DFT results

Compound, Symmetry, Case, Theory, Remark, Result, expt.
Ti5Sn2N4, P-6m2, -, DFT-r2SCAN, -, average volume per atom 12.6 A^3/atom, -
Ni2Al2Ge, P3m1, -, DFT-HSE06, -, computed bandgap energy 0.00 eV, -
KTaTe2, P6_3/mmc, (10-12) face, r²SCAN+rVV10, -, work function Φ 3.17 eV, -
MgTiON, P4/nmm, -, DFT-r2SCAN, -, mass density 4.48 g/cm³; formation energy with respect to competing phases 64 meV/atom; cohesive energy Ec 5.90 eV atom⁻¹; DOS at the Fermi level 0.21 per eV per atom, -
C-type yttria, -, -, "r²SCAN+U, at the ground state's structure", -, Ce(III) 5d level depth below EC (est.) 0.72 eV, -
Tl4ScIn3S8, Cc, -, r²SCAN+rVV10, -, E_f -0.86 eV atom⁻¹, -
MgBe2Te3, Cc, -, r²SCAN+rVV10, -, net magnetic moment μ 0.00 μB per atom, -
Pd3B2, Ia-3, "(111) surface, slab: large", DFT-r2SCAN, -, r2SCAN Ead(CO) -1.16 eV, -
Lu2O2S, P-3m1, -, DFT-HSE06, -, computed min. direct gap 4.27 eV; computed band gap with SOC 4.13 eV, "band gap = 4.48 eV (powder, diffuse reflectance), optical gap = 4.48 eV (at an unstated temperature, by diffuse reflectance, on a powder)"
Ba5(AsO4)3F apatite, -, carriers: electrons, DFT-HSE06, -, "smallest vertical energy difference, up to 5 eV, between the electron band and the next band near the conduction band edge in HSE06 1.31 eV", -
calcium iridate (CaIrO3), Cmcm, (130) face, DFT-r2SCAN, "on (130), next to Ir and O", DFT-r2SCAN reaction barrier for H2 dissociation from the adsorbed molecular precursor 0.26 eV; r²SCAN co-adsorption energy of adjacent H2 fragments -1.93 eV; energy of the H2 dissociation transition state with the r2SCAN functional -0.40 eV, -
CsLa3SnTe3, P2_1/m, -, r²SCAN+rVV10, -, shear modulus of elasticity 21 GPa; modulus of elasticity 52 GPa, -